## ordered Mg0.25Zn0.75S (space group P3m1, #156), -1.2% uniaxial strain parallel to [0001]
DFT-PBEsol results
minimum optical phonon frequency ω_min at the Γ point (imaginary modes negative): 47.30 1/cm
average electronic part of the relative permittivity: 5.499
n_∞ (orientational average): 2.345
signed birefringence (n_ε − n_ω): -0.017

## Li2PdIn (space group F-43m, #216)
vdW-DF2 results
minimum optical phonon frequency ω_min at the Γ point (imaginary modes negative): 111.2 1/cm

## NiSi (space group Pmmn, #59), biaxial ε_∥ = +1.2%, (010) plane
DFT-PBEsol results
minimum optical phonon frequency ω_min at the Γ point (imaginary modes negative): 179.5 1/cm

## L10 PtPd, biaxial ε_∥ = -1%, (001) plane
vdW-DF-C09 results
minimum optical phonon frequency ω_min at the Γ point (imaginary modes negative): 145.3 1/cm

## MgCdZnSe3 (space group P3m1, #156)
DFT-PBE results
minimum optical phonon frequency ω_min at the Γ point (imaginary modes negative): 24.10 1/cm

## ordered In0.5Al0.5P (space group P-4m2, #115), biaxial ε_∥ = +1%, (001) plane
DFT-PBE results
minimum optical phonon frequency ω_min at the Γ point (imaginary modes negative): 101.7 1/cm
average electronic part of the relative permittivity: 9.518
n_∞ (orientational average): 3.085
measured: In0.5Al0.5P (alloy, F-43m): refractive index 2.9251 (film, at 1735.21 nm, spectroscopic ellipsometry at 1.735 µm)

## Mg2SnSiN4 (space group I-4, #82), +1.6% [001] uniaxial strain, lateral dimensions fixed
DFT-PBE results
minimum optical phonon frequency ω_min at the Γ point (imaginary modes negative): 221.5 1/cm
average electronic part of the relative permittivity: 5.354
n_∞ (orientational average): 2.314
signed birefringence (n_ε − n_ω): 0.096

## HfTaC2 (space group P4/mmm, #123)
DFT (LDA) results
minimum optical phonon frequency ω_min at the Γ point (imaginary modes negative): 166.9 1/cm

## hcp Re (space group P63/mmc), +1.6% uniaxial strain along [1-100]
DFT-r2SCAN results
minimum optical phonon frequency ω_min at the Γ point (imaginary modes negative): 38.37 1/cm

## InGa2AlSb4 (space group Pmm2, #25)
PET-OMat-S (machine-learned potential) results
minimum optical phonon frequency ω_min at the Γ point (imaginary modes negative): 39.61 1/cm

## PtAgCu2 (space group R-3m)
EAM (force field) results
minimum optical phonon frequency ω_min at the Γ point (imaginary modes negative): 31.19 1/cm

## WSnS3Te (space group P21/m, #11)
rVV10 results
minimum optical phonon frequency ω_min at the Γ point (imaginary modes negative): 16.84 1/cm

## ordered Cd0.5Hg0.5I2 (space group C2/m, #12)
PBE+D3(BJ) results
minimum optical phonon frequency ω_min at the Γ point (imaginary modes negative): 30.19 1/cm

## Hf3Sn (space group Fm-3m, #225)
DFT-PBE results
minimum optical phonon frequency ω_min at the Γ point (imaginary modes negative): 84.74 1/cm

## NbAlN2 (space group P-3m1, #164), biaxial ε_∥ = -1.2%, (0001) plane
DFT-PBE results
minimum optical phonon frequency ω_min at the Γ point (imaginary modes negative): 217.7 1/cm

## Mg3SeTe2 (space group P-3m1, #164)
MACE-MPA-0 (machine-learned potential) results
minimum optical phonon frequency ω_min at the Γ point (imaginary modes negative): 54.89 1/cm

## zinc blende CuCl, biaxial ε_∥ = -0.75%, (110) plane
DFT-PBEsol results
minimum optical phonon frequency ω_min at the Γ point (imaginary modes negative): 184.5 1/cm

## tetragonal rutile SnO2, biaxial ε_∥ = +3%, (001) plane
DFT (LDA) results
minimum optical phonon frequency ω_min at the Γ point (imaginary modes negative): 130.0 1/cm

## Hg4TeSe3 (space group P-43m)
DFT-PBEsol results
minimum optical phonon frequency ω_min at the Γ point (imaginary modes negative): 13.44 1/cm

## rock salt ZnO, +1% uniaxial strain parallel to [110]
rigid-ion Morse (force field) results
minimum optical phonon frequency ω_min at the Γ point (imaginary modes negative): 314.5 1/cm

## cubic V3Si, biaxial ε_∥ = +0.5%, (111) plane
PET-MAD-S 1.6 (machine-learned potential) results
minimum optical phonon frequency ω_min at the Γ point (imaginary modes negative): 170.9 1/cm

## ordered Sn0.5Si0.5O2 (space group Cmmm, #65), +6.75% shear, axes [001] and [010]
DFT (LDA) results
minimum optical phonon frequency ω_min at the Γ point (imaginary modes negative): 133.3 1/cm
average electronic part of the relative permittivity: 4.048
n_∞ (orientational average): 2.012

## In3NPAs (space group P3m1)
PET-MAD-S 1.6 (machine-learned potential) results
minimum optical phonon frequency ω_min at the Γ point (imaginary modes negative): 42.62 1/cm

## ordered Hf0.5Zr0.5O2 (space group P-4m2, #115), fixed HfGeO4 cell
DFT-PBE results
minimum optical phonon frequency ω_min at the Γ point (imaginary modes negative): 102.0 1/cm
average electronic part of the relative permittivity: 5.207
n_∞ (orientational average): 2.282
signed birefringence (n_ε − n_ω): -0.048